* Se (P3121), -1% biaxial strain in the (0001) plane: PET-MAD-S 1.6+D3(BJ) (machine-learned potential) (remark: doubtful: it relaxed to a cell whose proportions differ from the given one's by over 8%) volume 27 Å³ per atom [lab value: unstrained Se (P3121): volume 26.10 Å³/atom (diffraction)]
* Cd5ZnS2Se4 (P3m1): DFT (PBE) hole mass (harmonic mean over directions) 0.270 m_e
* hexagonal HfWN2 (P-6m2), -2.4% biaxial strain parallel to (0001): DFT (PBE) volume 11 Å³ per atom
* hexagonal AgIn (P-6m2), uniaxially strained by +1.5% along [11-20]: DFT (PBE) density of states within about 0.2 eV of the Fermi level 0.317 states/eV per atom, mean Fermi velocity 10.99 10⁵ m/s, energy relative to the unstrained cell 0.614 meV/atom, uniaxial stress, positive in tension 0.603 GPa
* orthorhombic Mn4Ga3Al (Pmmm), at the lattice parameters of Ti4Ga3Al: WC net moment 1.4 μB per atom
* rhombohedral TiRuO3 (R3c): PET-OMat-S (machine-learned potential) (remark: without LO-TO splitting) top optical phonon 617 cm⁻¹
* monoclinic SnSi5C6 (Pm): PET-MAD-S 1.6 (machine-learned potential) lowest optical phonon at the zone centre (negative if imaginary) 138.8 cm⁻¹
* SnSi5Ge6 (C2), +2% biaxial strain in the (010) plane: GFN1-xTB (tight binding) volume 24 Å³ per atom
* AlB7P8 (Imm2), at 1.5 GPa: r2SCAN+rVV10 density of states within about 0.4 eV of the Fermi level 0.052 states/eV per atom
* monoclinic TaVO5 (P21/m): optB86b-vdW volume 13 Å³ per atom [lab value: TaVO5 (Pnma): volume 16.19 Å³/atom (diffraction)]
* GaS, atomically thin sheet, uniaxial strain of +6% in the sheet plane, transverse to the shortest primitive vector, no Poisson relaxation: DFT (PBE) energy relative to the unstrained cell 22.93 meV/atom, uniaxial stress, positive in tension 4.192 N/m
* hexagonal V3Mn3Sn2 (P-6m2), +1.6% biaxial strain parallel to (0001): PET-OMat-S (machine-learned potential) volume 15 Å³ per atom
* monoclinic In2Ga3As2Sb3 (Cm): DFT (PBEsol) mean distance from the Ga site to its 4 nearest neighbours 2.569 Å
* monoclinic Pd2V4O9F2 (C2/m): PBE+U energy of formation -2.0 eV per atom
* trigonal ZrS2 (P-3m1): optB88-vdW lowest optical phonon at the zone centre (negative if imaginary) 144.3 cm⁻¹
* PtPdNi2Si4 (Pm), -1.6% biaxial strain in the (001) plane: PET-OMat-S (machine-learned potential) volume 14 Å³ per atom
* rhombohedral Bi2FeAlO6 (R3), uniaxially strained by +2.4% along [1-100]: hybrid DFT (HSE06) (remark: not the ground state; doubtful: the step to a band edge, which was taken from another method's bands, may not hold here) theoretical band gap 3.1 eV
* In2S (Pn-3m): DFT (r2SCAN) volume 45 Å³ per atom
* trigonal TiS2 (P-3m1), +3% biaxial strain parallel to (0001): GFN1-xTB (tight binding) (remark: doubtful: it relaxed to a cell whose proportions differ from the given one's by over 8%) lowest optical phonon at the zone centre (negative if imaginary) 206.5 cm⁻¹
* BaCaO2 (R-3m): PBE+D3(BJ) density of states within about 0.2 eV of the Fermi level 0.344 states/eV per atom, mean Fermi velocity 1.616 10⁵ m/s
* hexagonal MnCu4Zn (P63mc): DFT (PBE) lattice constant a 4.849 Å, lattice constant c 7.806 Å
* monoclinic CuPt2FeO4 (C2/m), +3% biaxial strain parallel to (010): PET-OMat-S (machine-learned potential) volume 12 Å³ per atom
* Hg2STe (P3m1): DFT (PBEsol) volume 30 Å³ per atom
* rhombohedral InBP2 (R3m): PW91 (remark: doubtful) density of states within about 0.2 eV of the Fermi level 0.061 states/eV per atom